Calculated properties

According to rSCAN, GaYN2 (space group P4/mmm) (at 3 GPa) has a volume of 12 Å³/atom.
At the PET-MAD-S 1.6+D3(BJ) (machine-learned potential) level, cesium hexaiodostannate(IV) (space group Fm-3m) (-1% biaxial strain in the (001) plane) (remark: without LO-TO splitting) shows a top optical phonon of 163 cm-1.
At the DFT-PBE level, Ga3NAs2 (space group Imm2) shows a volume of 19 Å³/atom.
According to DFT-PBE, yttrium(III) oxide (space group R-3c) has a lowest optical phonon at the zone centre (negative if imaginary) of 143.5 cm⁻¹ and a mean electronic relative permittivity of 4.141. Measurements on Y2O3 (Ia-3) find an electronic permittivity of 3.72 (square of refractive index).
According to DFT-PBEsol, α-iron (+3% biaxial strain in the (111) plane) (remark: doubtful) has an energy relative to the unstrained cell of 23.66 meV/atom.
At the MACE-MPA-0 (machine-learned potential) level, TiTaNb2N4 (space group R-3m) shows an elastic constant C44 of 150.5 GPa.
At the SevenNet-l3i5 (machine-learned potential) level, monoclinic lithium sulphate (-1% uniaxial strain along [010]) shows an energy relative to the unstrained cell of 0.199 meV/atom and a uniaxial stress, positive in tension of -0.518 GPa.
At the DFT-r2SCAN level, ZnPtTaHf (space group P4mm) shows an energy of formation of -0.4 eV/atom.
At the DFT-PBEsol level, IrAu3N (space group Pm-3m) shows a density of 17.80 g/cm³, a mean distance to the nearest neighbour of 2.277 Å, a lattice constant a of 4.205 Å and a mean distance from the Au site to its 2 nearest neighbours of 2.103 Å.
At the TASK level, MgCd2ZnTe4 (space group I-4) (-1% biaxial strain in the (001) plane) shows a computed band gap of 2.5 eV.
According to DFT (LDA), Cs2PbCdBr6 (space group Pmm2) (+1.2% uniaxial strain along [010]) has an energy relative to the unstrained cell of 0.647 meV/atom and a uniaxial stress, positive in tension of 0.544 GPa.
At the RPBE level, Pt2GeSi (space group Pmc21) (+1.12% shear strain between [001] and [100]) shows a density of states within about 0.2 eV of the Fermi level of 0.231 states/eV per atom.
At the DFT-PBE level, Cu2Ag2Co (space group R3m) (+1.5% biaxial strain in the (0001) plane) shows a computed band gap of 0.0 eV.
According to PBE+U, PbMnF5 (space group C2/c) has a largest spin moment on one atom of 3.840 μB.
At the PBE+D3(BJ) level, monoclinic tantalum ditelluride (space group C2/m) (+2% uniaxial strain along [100]) shows a longest distance from Ta to its first shell of neighbours of 2.893 Å and a mean transverse strain of -0.409 %.
According to HSE06@PBE, a two-dimensional structure of GeSb2Se2Te2 (-1.5% uniaxial strain along a shortest lattice vector) has a computed smallest direct gap of 1.038 eV.
At the DFT-PBE level, tetragonal perovskite lead titanium oxide (+2.4% biaxial strain in the (100) plane, other dimensions held) shows a lowest optical phonon at the zone centre (negative if imaginary) of 88.40 cm⁻¹, a mean electronic relative permittivity of 5.863 and a long-wavelength refractive index (mean over directions) of 2.421. In the lab, unstrained PbTiO3 (P4mm) shows an electronic permittivity of 6.25. In the lab, unstrained PbTiO3 (tetragonal, P4mm) shows a refractive index of 2.75 (at 589 nm).
At the DFT-PBEsol level, CrScH2 (space group Pmmm) (+2% uniaxial strain along [001]) (remark: without LO-TO splitting) shows a top optical phonon of 1447 cm-1.
At the DFT-PBE level, SnGe3 (space group R3m) (+4.5% shear strain between [0001] and [1-100]) shows a density of states within about 0.2 eV of the Fermi level of 0.084 states/eV per atom, an energy relative to the unstrained cell of 5.101 meV/atom and a shear stress of 1.317 GPa.
According to DFT-PBEsol, Fe6GaSn (space group P4/mmm) (at 10 GPa) has a change in volume of -4.559 %.
At the EAM (force field) level, Pt2AuAg (space group P2/m) (-0.75% biaxial strain in the (001) plane) shows an energy relative to the unstrained cell of 1.500 meV/atom and a mean in-plane stress, positive in tension of -2.076 GPa.
At the LAK level, Zn3MgP2S (space group P4/mmm) shows a density of states within about 0.2 eV of the Fermi level of 0.293 states/eV per atom.
According to PET-OMat-S (machine-learned potential), tetragonal perovskite barium titanium oxide (-1% biaxial strain in the (001) plane) has an energy relative to the unstrained cell of 1.761 meV/atom and a mean in-plane stress, positive in tension of -2.002 GPa.
At the HSE06@PBE level, β-indium monoselenide shows a computed smallest direct gap of 0.990 eV. In experiments on it, the band gap is 1.34 eV (as the energy of the lowest free exciton, at 17 K, by optical absorption, on a single crystal).